DFT results

As measured, PtS2 (P-3m1) has a volume of 18.26 Å³/atom (diffraction). When PtS2 (platinum(IV) sulfide) in P-3m1 is calculated with PET-OMAD-S+D3(BJ) (machine-learned potential), the atomic volume is 16.1 Å^3/atom.